C$_{22}$H$_{28}$Ag$_2$N$_4$O$_{10}$S$_2$ in P$\bar{1}$ was studied in r²SCAN+rVV10, where its gap slope with pressure equals -114 meV/GPa, its calculated gap slope with log volume equals 1.73 eV, its calculated least direct gap slope with log volume equals 1.79 eV and its hydrostatic bulk modulus equals 15.3 GPa. C$_6$H$_{15}$N$_3$O$_7$ in C2/c was studied in hybrid DFT (HSE06), where its calculated least direct gap equals 5.70 eV and its calculated band gap with spin-orbit coupling equals 5.66 eV. Within r²SCAN+U, BaMgVF$_6$ in P$\bar{3}$1c is found to have an other spins edge below the valence band top of 5.19 eV and an other spins edge above the conduction band bottom of 0.20 eV. Mg2In3Bi4 in C2/m was studied in r²SCAN+rVV10, where its colour CIELAB (L*) equals 88, its colour CIELAB (a*) equals 0.00, its colour CIELAB (b*) equals 0.00 and its colour CIELAB (C*) equals 0.00. SrSI in C2/m was studied in hybrid DFT (HSE06), where its calculated band gap equals 3.68 eV. Experiment gives Ga (Cmce) a shear modulus of 37.5 GPa (pseudotetragonal, 273 K), a Young's modulus of 92.6 GPa (pseudotetragonal, 273 K), a Poisson's ratio of 0.22 (elastic moduli against pressure), a density of 5.91 g/cm³ (complex, 298 K) and a bulk modulus of 56.9 GPa (pseudotetragonal, 273 K). gallium in Cmce was studied in DFT (r2SCAN), where its shear modulus equals 41.9 GPa, its Young's modulus equals 103 GPa, its Poisson ratio equals 0.23, its density equals 6.03 g/cm³, its hydrostatic bulk modulus equals 63.7 GPa and its universal anisotropy index equals 0.30. Nb$_3$SBr$_4$Cl$_3$ in P3m1 was studied in r²SCAN+rVV10, where its electron density of states mass equals 6.2 m_e, its effective density of conduction states at 300 K equals 3.9e+20 per cm³, its distance to the next conduction band equals 0.69 eV, its hole mass equals 8.5 m_e, its hole density of states mass equals 12 m_e and its effective density of valence states at 300 K equals 1.1e+21 per cm³. Within r²SCAN shifted to the HSE06 gap, Ag$_5$PSe$_4$Cl$_2$ in Amm2 is found to have a refractive index at long wavelengths of 2.52, an electronic permittivity of 6.37, a refractive index at 589 nm of 2.80, a birefringence at long wavelengths of 0.079, a birefringence at 589 nm of 0.181 and an onset of direct absorption at 1 per μm of 2.27 eV. Within DFT (r2SCAN), MgFe$_6$Ge$_6$ in P6/mmm is found to have a wavelength (dip in reflectance) of 480 nm and a reflectance (dip in reflectance) of 47 %. Within DFT (r2SCAN), Sc$_2$AgSn$_4$ in I4/mmm is found to have an elastic constant (C11) of 130 GPa, an elastic constant (C12) of 34.8 GPa, an elastic constant (C13) of 46.2 GPa, an elastic constant (C33) of 109 GPa, an elastic constant (C44) of 25.4 GPa and an elastic constant (C66) of 21.6 GPa. GaC$_5$NH$_5$I$_3$ in P$\bar{1}$ was studied in r²SCAN+rVV10, where its energy above hull equals 135 meV/atom, its cohesive energy equals 4.36 eV/atom, its density equals 3.19 g/cm³ and its formation energy with spin-orbit coupling equals -0.195 eV/atom. ZnNbF$_6$ in P$\bar{1}$ was studied in hybrid DFT (HSE06), where its sizes of the largest moments within atomic spheres (Nb) equals 0.49 μB. Ti$_7$Rh$_4$Ir$_2$B$_8$ in Pm was studied in DFT (r2SCAN), where its electrons per atom (filled shells, B 2p) equals 2.6 and its band centre from the Fermi level (filled shells, B 2p) equals -4.61 eV. Within DFT (r2SCAN), SrSc$_4$Pd$_5$ in P4/mmm is found to have a resistivity times mean free path along worst axis of 31.8 ×10⁻¹⁶ Ω m². Lu(SeO$_3$)F in P2$_1$/c was studied in r²SCAN shifted to the HSE06 gap, where its refractive index at long wavelengths equals 1.88, its electronic permittivity equals 3.52, its refractive index at 589 nm equals 1.90, its birefringence at long wavelengths equals 0.153, its birefringence at 589 nm equals 0.161 and its Abbe number equals 45. K$_2$Na$_3$TlCl$_6$ in C2/m was studied in r²SCAN+rVV10, where its mean Bader basin volume (K) equals 20.6 Å³, its mean Bader basin volume (Na) equals 9.4 Å³, its mean Bader basin volume (Tl) equals 30.8 Å³ and its mean Bader basin volume (Cl) equals 35.3 Å³. Pd in Fm-3m was studied in DFT (r2SCAN), where its reflectance (450 nm) equals 70 %, its reflectance (550 nm) equals 70 %, its reflectance (633 nm) equals 73 % and its reflectance (650 nm) equals 74 %. Na2CO3 in P63/mmc was studied in DFT (r2SCAN), where its hole mass (in the ab plane) equals 1.6 m_e and its hole mass (along c) equals 17 m_e. Tl$_3$Cr$_2$SbSe$_6$ in C2/m was studied in r²SCAN+rVV10, where its quadrupole coupling size (Sb) equals 22.0 MHz and its highest NQR line (Sb) equals 6.39 MHz. Ni$_{13}$Pd$_2$ in P$\bar{1}$ was studied in DFT (r2SCAN), where its states at the Fermi level per eV per atom of its element (Ni 3d) equals 1.15 and its states at the Fermi level per eV per atom of its element (Pd 4d) equals 0.55. Within r²SCAN+U, NiV$_2$O$_4$(SeO$_3$)$_2$ in P$\bar{1}$ is found to have a Neel temperature of 5.5 K, a mean field temperature of 7.7 K, a Curie Weiss temperature of -3.8 K, a magnon bandwidth of 2.5 meV, a fastest magnon speed of 1.3 km/s and a slowest magnon speed of 0.50 km/s. In the lab, CsI (Pm-3m) shows a cohesive energy of 534 kJ/mol (heats of formation), a density of 4.51 g/cm³ (cubic, 298 K) and a formation enthalpy of -346.6 kJ/mol (298.15 K, evaluated thermochemical data). CsCl-type cesium iodide was studied in r²SCAN+rVV10, where its energy above hull equals 0.0 meV/atom, its cohesive energy equals 2.92 eV/atom, its density equals 4.62 g/cm³ and its formation energy with spin-orbit coupling equals -1.789 eV/atom. Within DFT (r2SCAN), Mg4Pd2InAl in P-6m2 is found to have a mean Bader charge (Mg) of 1.48 e, a mean Bader charge (Pd) of -3.11 e, a mean Bader charge (In) of -0.36 e and a mean Bader charge (Al) of 0.64 e. C$_{10}$H$_{28}$Co$_2$N$_2$O$_{18}$ in P$\bar{1}$ was studied in r²SCAN+U+rVV10, where its mean Bader basin volume (N) equals 6.4 Å³, its mean Bader basin volume (H) equals 3.2 Å³, its mean Bader basin volume (Co) equals 9.3 Å³, its mean Bader basin volume (C) equals 6.4 Å³ and its mean Bader basin volume (O) equals 15.9 Å³. La2NbO5 in I4/m was studied in DFT (r2SCAN), where its mean Bader charge (La) equals 2.20 e, its mean Bader charge (Nb) equals 2.16 e and its mean Bader charge (O) equals -1.31 e. plutonium oxychloride in R$\bar{3}$m was studied in r²SCAN+rVV10, where its hole mass (in the ab plane) equals 14 m_e. KVSbI$_6$ in P312 was studied in hybrid DFT (HSE06), where its calculated least direct gap equals 2.77 eV and its calculated band gap with spin-orbit coupling equals 2.41 eV. KScSnBr6 in P-31c was studied in r²SCAN+rVV10, where its quadrupole coupling size (Br) equals 101 MHz and its highest NQR line (Br) equals 51.4 MHz. Within DFT (r2SCAN), TaNb6In in Pm-3 is found to have a shear modulus of 70.0 GPa, a Young's modulus of 185 GPa, a Poisson ratio of 0.32, a density of 9.57 g/cm³, a hydrostatic bulk modulus of 174 GPa and a universal anisotropy index of 0.04. Sr$_2$InGa in P2$_1$/m was studied in DFT (r2SCAN), where its nearest neighbours (In–Ga) equals 2.90 Å and its nearest neighbours (Sr–Ga) equals 3.35 Å. LiVHP$_2$O$_7$ in P$\bar{1}$ was studied in r²SCAN+U, where its volume equals 10.5 Å³/atom. Within DFT (r2SCAN), ThTiO$_4$ in I4$_1$/amd is found to have a mean electron effective mass of 2.00 m_e.